At the PBE+D3(BJ) level, TiMoS4 (Cm) shows an E_form of -1.07 eV per atom.

According to DFT (PBEsol), a substitutional oxygen impurity at the nitrogen site (O_N) in hexagonal MoN (P63/mmc, No. 194) (1 in every 16 substituted) has an a-axis lattice constant of 2.833 Å, a c lattice constant of 11.33 Å, an avg. dopant–NN distance (6 neighbors) of 2.212 Å and a change in average atomic volume of 0.329 %.

According to r2SCAN meta-GGA, the (001) surface plane of cubic In (Im-3m, No. 229) (5.6 Å slab) has a γ_surf of 0.45 J m⁻². As measured, In (I4/mmm) has a mean surface energy of 0.63 J/m² (generally measured just below the melting point).

At the DFT-LDA level, orthorhombic HfS4W (Pmma, No. 51) shows an E_form of -1.16 eV per atom.

At the DFT (PBEsol) level, a substitutional nitrogen impurity at the phosphorus site (N_P) (site 2 of 2) in rhombohedral ordered GaP0.4As0.6 (R3m, No. 160) (1 in every 8 substituted) shows a substitution energy E_sub of 1.30 eV.

At the DFT-LDA level, a substitutional titanium impurity at the gallium site (Ti_Ga) in rhombohedral GaMgO4Sc (R3m, No. 160) (1 in every 4 substituted) shows an a-axis lattice constant of 3.281 Å, a c lattice constant of 24.88 Å, an avg. dopant–NN distance (5 neighbors) of 1.931 Å and a change in average atomic volume of 1.120 %.

At the DFT (PBEsol) level, the (001) surface of rock-salt TaC (Fm-3m) (4.4 Å film) shows a nearest-neighbor distance averaged over all atoms of 2.145 Å, a vertical distance between the film's topmost and bottommost nuclei of 2.268 Å and a shortest interatomic distance of 2.145 Å.

At the DFT (PBEsol) level, a substitutional nitrogen impurity at the oxygen site (N_O) (site 1 of 2) in monoclinic Cu2InO4Sc (C2/m, No. 12) (biaxially strained by -0.75% in the ordered crystal's own (001) plane, 1 out of 16) shows a total spin moment per cell of 1 μ_B and a maximum local spin moment of 0.145 μ_B.

According to DFT (PBEsol), C substituting for N (site 1 of 8) in Sn3Ge3N8 (Pm) (6.25% C) has a total spin moment per cell of 1 μ_B and a maximum local spin moment of 0.356 μ_B.

According to HSE03, rhombohedral ordered SnS1.5Se0.5 (R-3m, No. 166) has a calculated bandgap energy of 1.29 eV.

According to DFT (PBEsol), tetragonal ordered Al0.5Ga0.5P (P-4m2, No. 115) has a static relative permittivity of 11.6.

According to MACE-MPA-0+D3(BJ) (machine-learned potential), monoclinic BiSbSeTe2 (Pm, No. 6) has a modulus of rigidity (Hill average) of 16.54 GPa and an E_Hill of 42.70 GPa.

According to DFT (PBE), a substitutional cadmium impurity at the gold site (Cd_Au) (site 3 of 3) in monoclinic AgAu3CuSn3 (Pm, No. 6) (doped with 8.33% cadmium) has an a-axis lattice constant of 5.540 Å, a lattice parameter b of 4.387 Å, a c lattice constant of 7.284 Å, an avg. dopant–NN distance (8 neighbors) of 2.910 Å and a change in average atomic volume of 0.620 %.

At the DFT (PBEsol) level, neutral aluminum on the scandium site (Al_Sc) in rhombohedral AlInLuO6Sc (R3, No. 146) (relative to the pure elements, supercell of 40 atoms) shows an energy of formation of 1.91 eV.

At the PBEsol+D3 level, the (010) surface plane of monoclinic ordered Mg0.25Cd0.75S (P21/m, No. 11) (7.6 Å slab) shows a conduction band minimum below the vacuum level of 4.56 eV.

At the r²SCAN+D3(BJ) level, a freestanding sheet of monoclinic Pt2S2Se4Ti (Cm, No. 8) (number of layers: 2) shows a CBM effective mass of 1.01 m0.

According to r2SCAN meta-GGA, a freestanding sheet of orthorhombic GeSe (number of layers: 2) has a conduction band minimum below the vacuum level of 3.47 eV. Experimentally, GeSe (Pnma) has an electron affinity of 4.27 eV (ionisation energy less the band gap).

At the DFT (PBEsol) level, the (0001) surface plane of α-Co (P63/mmc, No. 194) (9.9 Å slab) shows a total magnetic moment per atom of 1.64 μB per atom.

According to DFT (PBE), a substitutional tin impurity at the titanium site (Sn_Ti) in a sheet of Cl3Ti (1 in every 8 substituted) has an ionisation energy of 5.36 eV.

According to DFT (PBEsol), S substituting for As (site 2 of 3) in In2Al3As5 (Cm) (1 in 15) has an a-axis lattice constant of 7.133 Å, a lattice parameter b of 20.73 Å, a c lattice constant of 4.102 Å, an avg. dopant–NN distance (4 neighbors) of 2.551 Å and a change in average atomic volume of -0.044 %.

According to DFT (PBEsol), a neutral titanium vacancy (V_Ti) in cubic CsF3Ti (Pm-3m, No. 221) (40 atoms per supercell) has an average displacement of first-nearest-neighbor atoms away from the defect site of 0.217 Å and a maximum displacement of a host atom from its unrelaxed position of 0.217 Å.

At the DFT (PBE) level, rhombohedral ordered In0.5Al1.5O3 (R3, No. 146) shows an a-axis lattice constant of 5.002 Å and a c lattice constant of 13.45 Å.

At the PET-OMat-S (machine-learned potential) level, a freestanding sheet of trigonal SSnTe (P3m1, No. 156) (1L) (remark: doubtful: it includes the strain energy of another functional's geometry) shows an E_form of -0.15 eV per atom.

At the HSE06 hybrid DFT level, the (11-20) surface plane of rhombohedral AgCl2Li (R3m, No. 160) (4.0 Å slab) shows a conduction band minimum below the vacuum level of 2.54 eV.

According to PET-OMat-S (machine-learned potential), monoclinic ordered HfGe0.5Si1.5 (C2, No. 5) has an E_form of -0.45 eV per atom.

According to HSE06@PBE, the (110) surface of LuNbO4 (I41/amd) (5.0 Å film) has a calculated lowest direct bandgap of 5.511 eV.

According to PET-MAD-S 1.6 (machine-learned potential), monoclinic Na2PS3 (C2/m, No. 12) has a cell volume per atom of 22.6 Å^3/atom.

At the PET-MAD-S 1.6 (machine-learned potential) level, a substitutional tin impurity at the germanium site (Sn_Ge) in tetragonal AlGeNa (P4/nmm, No. 129) (1 in every 8 substituted) shows a substitution energy E_sub of 0.39 eV.

At the DFT (PBEsol) level, a neutral nitrogen self-interstitial (N_i) in hexagonal ordered Sc0.5In0.5N (P-6m2, No. 187) (32 atoms per supercell) shows a total spin moment per cell of 1 μ_B and a maximum local spin moment of 0.298 μ_B.

At the rSCAN level, the (11-20) surface plane of trigonal PbSeSn2Te2 (P3m1, No. 156) (8.8 Å slab) shows an ionisation energy of 4.71 eV.

According to PET-OMat-S (machine-learned potential), rhombohedral CoCuSi4 (R-3m, No. 166) has a cell volume per atom of 13.7 Å^3/atom.

At the PET-OMAD-S (machine-learned potential) level, hexagonal C2HgPbTi4 (P-6m2, No. 187) shows an elastic constant C44 of 58.89 GPa.